First-principles data

According to PBE+D3(BJ), Sb2PI (P3m1) (at 1.5 GPa) has a volume of 26.6 Å³ per atom.
At the PET-OMat-S (machine-learned potential) level, HfAl$_2$BaO$_6$ (#123) (at 1.5 GPa) shows a volume of 10.6 Å³ per atom.
At the DFT-PBE level, InAu$_4$Sb (#216) shows a volume of 21.1 Å³ per atom.
At the PET-MAD-S 1.6 (machine-learned potential) level, SiGe$_2$C (#115) (+0.5% uniaxial strain along [100]) shows a volume of 16.4 Å³ per atom.
According to DFT (r2SCAN), B2 WMo (Pm-3m) has a volume of 15.7 Å³ per atom.
According to DFT-PBEsol, Ni$_6$FePt (#225) (+1.5% biaxial strain in the (001) plane) has a volume of 11.3 Å³ per atom.
At the DFT-PBE level, Nb$_2$FeNaO$_6$ (#123) (at 5 GPa) shows a volume of 12.2 Å³ per atom.
According to PET-OMAD-S (machine-learned potential), Ga2PAs (P3m1) (+3% biaxial strain in the (0001) plane) has a volume of 22.4 Å³ per atom.
According to AM05, TiAl (R-3m) has a volume of 16.3 Å³ per atom.
According to PET-MAD-S 1.6 (machine-learned potential), Ga$_2$Zr$_3$ (#127) has a volume of 20.0 Å³ per atom. In experiments on it, the volume is 19.94 Å³/atom (diffraction).
According to PBE+U, In3CrMn2O9 (Cmcm) has a volume of 12.3 Å³ per atom.
According to rigid-ion Morse (force field), rocksalt calcium oxide (#225) has a volume of 13.6 Å³ per atom. As measured, it has a volume of 13.92 Å³/atom (300 K, diffraction).
At the PET-OMAD-S (machine-learned potential) level, ordered Hg$_{0.6}$Zn$_{0.4}$Se$_{0.4}$Te$_{0.6}$ (#160) (-1.2% uniaxial strain along [11-20]) shows a volume of 29.5 Å³ per atom.
According to MACE-MPA-0 (machine-learned potential), GaFeLa$_2$O$_6$ (#123) has a volume of 12.1 Å³ per atom.
At the AM05 level, SnBi$_2$CaO$_6$ (#148) (+0.75% biaxial strain in the (0001) plane) shows a volume of 15.2 Å³ per atom.
At the PBE+D3(BJ) level, LuYCl$_6$ (#5) (-1% uniaxial strain along [100]) shows a volume of 29.4 Å³ per atom.
At the PET-OMAD-S+D3(BJ) (machine-learned potential) level, PtZrS$_4$ (#10) shows a volume of 18.4 Å³ per atom.
According to PBE+D3(BJ), SbNbS$_4$ (#187) has a volume of 20.2 Å³ per atom.
At the rev-vdW-DF2 level, manganese selenate (#62) (remark: not the ground state) shows a volume of 13.4 Å³ per atom. When it is measured, the volume is 13.39 Å³/atom (diffraction).
At the PET-MAD-S 1.6+D3(BJ) (machine-learned potential) level, 413 MAX phase AlTi$_4$N$_3$ (+3% uniaxial strain along [0001]) shows a volume of 11.3 Å³ per atom. Experimentally, unstrained AlTi4N3 (P63/mmc) has a volume of 11.33 Å³/atom (diffraction).
At the DFT-PBEsol level, WMo$_2$Hf$_3$C$_3$N$_3$ (#157) (-2% biaxial strain in the (0001) plane) shows a volume of 10.6 Å³ per atom.
According to DFT-PBE, In$_3$P$_2$As (#156) has a volume of 27.7 Å³ per atom.
At the DFT-PBEsol level, zincblende Si$_{0.5}$Ge$_{0.5}$ shows a volume of 21.2 Å³ per atom.
According to PET-OMAD-S (machine-learned potential), Mg2Cd4ZnS7 (R-3m) has a volume of 18.5 Å³ per atom.